Formula  Symmetry  Method  Result  experimental value
BaYFe4O7  C2, #5  r2SCAN+U  maximum local magnetic moment 3.54 Bohr magnetons; Js 0.00 T; magnetic energy difference ΔE = E_other − EFM (lowest-energy other order) -47 meV per magnetic atom  -
CoTiVS4  Imma, #74  r²SCAN  energy lowering from the most stable collinear to a non-collinear spin structure 0.0 meV per magnetic atom; frozen-geometry noncollinear (NCL) energy gain 0.0 meV per magnetic atom; E(lowest coplanar or collinear) − E(noncoplanar) 0.0 meV per magnetic atom; energy gain of the lowest magnetic state found (collinear or noncollinear) over the trial's own order 0.0 meV per magnetic atom; resultant moment per magnetic site with spin orientations relaxed 0.00 Bohr magnetons; μ₀M (noncollinearity allowed) 0.00 T  -
NaBa2FeS4  P-1, #2  r²SCAN  magnetic moment 0.00 μB per atom  -
PbTiTeO6  P312  HSE06  computed smallest direct band-gap energy Eg,dir 2.78 eV  -
Hf2SnS6  P-31m, #162  PBE  average volume per atom 27.3 A^3/atom  -
MgZn2BeTe4  I-4, #82  r2SCAN+rVV10  E_f -0.61 eV/atom  -
AgBaYTe3  Cmcm, #63  r2SCAN+rVV10  magnetic moment 0.00 μB per atom  -
RbInH2  Pnma, #62  r²SCAN  E_f -0.23 eV/atom  -
ScRhIrSi2  P4/nmm, #129  r²SCAN  average volume per atom 15.5 A^3/atom  -
ArCrI3  P63/mmc, #194  PBE  E_f -0.34 eV/atom  -
Lu2(CN2)3  R32  PBE  average volume per atom 15.6 A^3/atom  volume 15.16 Å³/atom (293 K, diffraction)
LiGaAs2O7  C2, #5  r²SCAN  crystallographic density Dx 4.52 g/cm^3; decomposition energy (negative if stable) -3 meV/atom; cohesive energy (E_coh) 4.41 eV/atom  LiGaAs2O7 (monoclinic): density 4.543 g/cm³ (X-ray density from lattice parameters)
NaLiGeF6  R3, #146  r2SCANh  computed Eg 8.63 eV  -
KV(SO4)2  R-3  r²SCAN  E_f -1.92 eV/atom  -
Lu2AuO2F3  R-3m, #166  r²SCAN  average volume per atom 14.7 A^3/atom  -
ferruccite (sodium tetrafluoroborate)  -  DD-r2SCANH  computed Eg 15.54 eV  -